Li3Zn (space group Fm-3m) was studied in PW91, where its second-order elastic constant C44 equals 21.15 GPa and its ν_H equals 0.334.
MnFeRh2 (space group P4/mmm) was studied in GGA-PBEsol, where its crystal density equals 10.09 g/cc, its mean nearest-neighbour (NN) spacing equals 2.564 angstrom, its a-axis lattice constant equals 3.005 angstrom, its c-axis lattice parameter equals 5.773 angstrom and its Rh-site bond length averaged over the 12 nearest neighbours equals 2.694 angstrom.
Within CHGNet 0.3.0 (machine-learned potential), L12 Ag3In (pressurized to 20 GPa) (remark: without LO-TO splitting) is found to have a highest phonon wavenumber at q = 0 (without LO–TO splitting) of 205 cm^-1.
MnCoTi2O6 (space group R3) was studied in GGA-PBEsol, where its DOS within ~0.2 eV of E_F equals 0.389 states/eV per atom, its spin polarisation of the electronic states near the Fermi level equals 96.93 % and its largest local spin magnetic moment μ_spin equals 3.701 Bohr magnetons.
Within r²SCAN, ordered Si0.5Ge2.5N4 (space group Pm) is found to have an a-axis lattice constant of 7.966 angstrom, a lattice parameter b of 3.052 angstrom, a c-axis lattice parameter of 7.980 angstrom, a crystal density of 4.968 g/cc, a mean nearest-neighbour (NN) spacing of 1.805 angstrom and a β (conventional cell) of 119.9 degrees.
Within rSCAN, LaNbO4 (lanthanum niobate) (space group P-4m2) is found to have a directionally averaged hole effective mass (harmonic mean) of 6.260 mₑ.
When unstrained MnPt (P4/mmm) is measured, the ordered moment is 4.3 μB (for Mn, atomically ordered). MnPt (space group P4/mmm) (+1% biaxial strain in the (001) plane) was studied in GGA-PBE (remark: doubtful: the run may have ended in a false, metastable or unconverged electronic or spin state), where its DOS within ~0.4 eV of E_F equals 0.444 states/eV per atom, its largest local spin magnetic moment μ_spin equals 4.087 Bohr magnetons, its energy difference ΔE with respect to the unstrained lattice equals 1.567 meV per atom and its mean in-plane normal stress in the tension-positive convention equals 1.672 GPa.
MgSiN2 (magnesium silicon nitride) (space group P3m1) was studied in MACE-MPA-0 (machine-learned potential), where its V/N equals 11.0 Å³ per atom.
Within GGA-PBE, Hf3TaSi8 (space group C222) is found to have a V/N of 15.8 Å³ per atom.
Within GGA-PBE, ZrTi3NbN5 (space group I4mm) (-1.5% isotropic strain within the (001) plane) is found to have an a-axis lattice constant of 3.046 angstrom, a c-axis lattice parameter of 21.95 angstrom, a crystal density of 6.486 g/cc, a mean nearest-neighbour (NN) spacing of 2.119 angstrom, a shortest Ti nearest-neighbour distance of 2.053 angstrom and a maximum distance from Ti to its first-shell neighbors of 2.241 angstrom.
B8N6PAs (space group Pmm2) (pressurized to 4.5 GPa) was studied in GFN1-xTB (tight binding), where its V/N equals 9.2 Å³ per atom.
SrAu2As2 (space group P4/nmm) was studied in SCAN, where its DOS within ~0.2 eV of E_F equals 0.340 states/eV per atom.
Within LDA, LaTiO3 (space group Pnma) (on the lattice of LaLuO3) is found to have a DOS within ~0.4 eV of E_F of 0.538 states/eV per atom.
Measurements on Si3N4 (P31c) find a volume of 10.49 Å³/atom (diffraction). Within MACE-MPA-0 (machine-learned potential), alpha-silicon nitride is found to have a V/N of 10.6 Å³ per atom.
Within GGA-PBE, La4N3F3 (space group P2/m) (remark: without LO-TO splitting) is found to have a highest phonon wavenumber at q = 0 (without LO–TO splitting) of 537 cm^-1.
Within GGA-PBE, ordered PbGe0.5Si0.5O4 (space group Pmmm) is found to have a V/N of 11.9 Å³ per atom.
Within LDA, BiSb3Se3Te3 (space group R3m) (remark: doubtful: the gap is so narrow that the bands may be crossed or inverted) is found to have a calculated smallest valence-to-conduction band gap at the same k-point of 0.138 eV.
Within MACE-MPA-0 (machine-learned potential), Li5PO (space group F-43m) is found to have a lowest ω_opt(Γ) (< 0 if imaginary) of -215.9 cm^-1.
ordered Zr0.75Hf0.25O2 (space group Amm2) (uniaxial [100] strain of -2%) was studied in GGA-PBE, where its maximum distance from Zr to its first-shell neighbors equals 2.091 angstrom and its average transverse strain equals 0.741 %.
Within GGA-PBEsol, beta-Ti3Au (-0.8% isotropic strain within the (001) plane) (remark: without LO-TO splitting) is found to have a highest phonon wavenumber at q = 0 (without LO–TO splitting) of 321 cm^-1.
CrMoN2 (space group Cm) was studied in GGA-PBE (remark: doubtful: it includes the strain energy of another functional's geometry), where its E_f equals -0.43 eV atom⁻¹.
ordered Sr0.5Ca0.5Cd2Sb2 (space group C2/m) was studied in PET-OMAD-S (machine-learned potential), where its V/N equals 28.7 Å³ per atom.
K2Hg2BiSb (space group P-6m2) was studied in GGA-PBEsol (remark: without LO-TO splitting), where its highest phonon wavenumber at q = 0 (without LO–TO splitting) equals 130 cm^-1.
ε-HFeO2 was studied in HSE03, where its magnetic moment per atom equals 1.25 μB/atom.
V2W5N7 (space group Amm2) was studied in PET-MAD-S 1.6 (machine-learned potential), where its V/N equals 9.8 Å³ per atom.
BaSrV2O6 (space group P4/mmm) was studied in GGA-PBEsol, where its a-axis lattice constant equals 3.869 angstrom, its c-axis lattice parameter equals 7.710 angstrom, its crystal density equals 6.083 g/cc and its mean nearest-neighbour (NN) spacing equals 2.077 angstrom.
Within GGA-PBE, Pt6InP (space group P4/mmm) is found to have an E_f of -0.13 eV atom⁻¹.
Sr2N (space group R-3m) was studied in WC (remark: without LO-TO splitting), where its highest phonon wavenumber at q = 0 (without LO–TO splitting) equals 372 cm^-1.
GeGa2Te4 (space group I-4m2) was studied in GGA-PBE, where its V/N equals 27.9 Å³ per atom.
Within GGA-PBEsol, MnFePd3Pt3 (space group Amm2) is found to have a V/N of 14.3 Å³ per atom.
Within PBE+D3(BJ), VSnS3Se (space group P2_1/m) (uniaxial [001] strain of -0.75%) is found to have a DOS within ~0.4 eV of E_F of 0.567 states/eV per atom, a spin polarisation of the electronic states near the Fermi level of 46.52 %, a largest local spin magnetic moment μ_spin of 0.836 Bohr magnetons, an energy difference ΔE with respect to the unstrained lattice of 0.079 meV per atom and a uniaxial tensile stress (negative in compression) of -0.220 GPa.
BaLaFe2O6 (space group R32) was studied in HSE, where its calculated band gap equals 0.00 eV.